Computed values

Crystal	Symmetry	Case	Theory	Remark	Result	observed
Mo3InSe3	P6_3/m	-	DFT (LDA)	-	V/N 20.6 Å³/atom	-
ordered GeHf0.5Zr0.5O3	P4mm	-	DFT-PBEsol	-	average electron effective mass 0.55 m_e	-
YSc2N3	Immm	-0.5% uniaxial strain along [100]	DFT-PBEsol	-	energy relative to the unstrained structure 0.390 meV per atom; uniaxial stress σ (positive in tension) -1.824 GPa	-
rock-salt sodium bromide	-	-	PBEsol+SOC	-	calculated band gap 3.77 eV	band gap 7.1 eV
zinc-blende aluminium nitride	-	+2% (111) biaxial strain, out-of-plane dimension fixed	PBE0	-	calculated band gap 5.15 eV	unstrained AlN (zincblende, F-43m): band gap 5.4 eV (298 K)
RuCo3Si8	C2/m	at 4.5 GPa	DFT-PBE	-	V/N 13.1 Å³/atom	-
W2MoO9	Cmmm	+1% biaxial strain in the (010) plane	DFT-PBE	-	energy relative to the unstrained structure 4.146 meV per atom; avg. in-plane stress (+ = tension) 4.435 GPa	-
YScAl2N4	Pmm2	(100) in-plane biaxial strain of -0.75%	DFT-PBEsol	-	average electron effective mass 0.34 m_e	-
RuAl2	I4/mmm	+1% [100] uniaxial strain	SCAN	-	V/N 13.7 Å³/atom	-
Hf2TiSe4Te2	P3m1	-	r2SCAN+D3(BJ)	-	DOS within ~0.2 eV of EF 0.259 states/eV per atom	-
HfNbS4	-	sheet	DFT-PBE	-	work function 5.42 eV	-
anti-NiAs-type niobium(III) nitride	-	-	DFT-PBEsol	doubtful: it includes the strain energy of another functional's geometry	energy relative to the rock-salt phase -13.28 meV per atom	-